First-principles data

PBEsol run on YAlN2 [R-3m] finished: enthalpy of formation = -1.62 eV per atom
r2SCAN run on ordered PtSi0.25Ge0.75 [Pm] (remark: doubtful: it includes the strain energy of another functional's geometry) finished: enthalpy of formation = -0.53 eV per atom
PBE run on Zr3Mo3Bi2 [R32] finished: enthalpy of formation = 0.06 eV per atom
MACE-MPA-0+D3(BJ) (machine-learned potential) run on MgCdZnO3 [P3m1] finished: enthalpy of formation = -1.82 eV per atom
PBE+rVV10L run on ordered SnS0.5Se1.5 [P-3m1], P-3m1 order with 12% unlike pairs (remark: doubtful: it includes the strain energy of another functional's geometry) finished: enthalpy of formation = -0.37 eV per atom
PBE run on In3GaTe2Se2 [F222] finished: enthalpy of formation = -0.32 eV per atom
PET-OMat-S (machine-learned potential) run on WNbCo6 [P-6m2] finished: enthalpy of formation = -0.14 eV per atom
LDA run on RuIr2Co3 [P3m1] (remark: doubtful: it includes the strain energy of another functional's geometry) finished: enthalpy of formation = 0.14 eV per atom
rSCAN run on CsRb3Cl2Br2 [I4/mmm] (remark: doubtful: it includes the strain energy of another functional's geometry) finished: enthalpy of formation = -2.11 eV per atom
PBEsol run on PtNi3Si4 [Amm2] finished: enthalpy of formation = -0.56 eV per atom
PBE run on tetragonal BaFe2As2 [I4/mmm] (remark: doubtful) finished: enthalpy of formation = -0.53 eV per atom
MACE-MPA-0 (machine-learned potential) run on Sn3TeSe5 [P3m1] (remark: doubtful: it includes the strain energy of another functional's geometry) finished: enthalpy of formation = -0.29 eV per atom
optB88-vdW run on GeTaCSn [Pmm2] finished: enthalpy of formation = 0.58 eV per atom
PBE+D3(BJ) run on NbWSe4 [P-3m1] finished: enthalpy of formation = -0.69 eV per atom
SevenNet-0 (machine-learned potential) run on HfTe2 [P-3m1] (remark: doubtful: it includes the strain energy of another functional's geometry) finished: enthalpy of formation = -0.83 eV per atom
PET-MAD-S 1.6+D3(BJ) (machine-learned potential) run on Cd2Zn2Se2TeS [P31m] finished: enthalpy of formation = -0.73 eV per atom
optB88-vdW run on Ba2TiPbO6 [Fm-3m] finished: enthalpy of formation = -2.75 eV per atom
optB88-vdW run on MoN [I4/mmm] finished: enthalpy of formation = -0.54 eV per atom [observed: MoN (phase not stated): formation enthalpy = -17 kcal/mol]
PET-OMat-S (machine-learned potential) run on AgCuPdSn [Pm] finished: enthalpy of formation = -0.17 eV per atom
PBE run on V2Ag4GaSi [R-3m] finished: enthalpy of formation = 0.33 eV per atom
RPBE run on CdSiO3 [R-3c] finished: enthalpy of formation = -1.58 eV per atom [observed: CdSiO3 (monoclinic, P21/c): formation enthalpy = -1189 kJ/mol (298 K)]
rev-vdW-DF2 run on PbSnBr6 [P312] finished: enthalpy of formation = -0.97 eV per atom
TPSS run on tetragonal ZrAl3 finished: enthalpy of formation = -0.50 eV per atom [observed: formation enthalpy = -206.4 kJ/mol (D023 tetragonal (tI16), 298 K, solution calorimetry in liquid Al)]
MACE-MPA-0 (machine-learned potential) run on LaNi4Zn [P-6m2] finished: enthalpy of formation = -0.34 eV per atom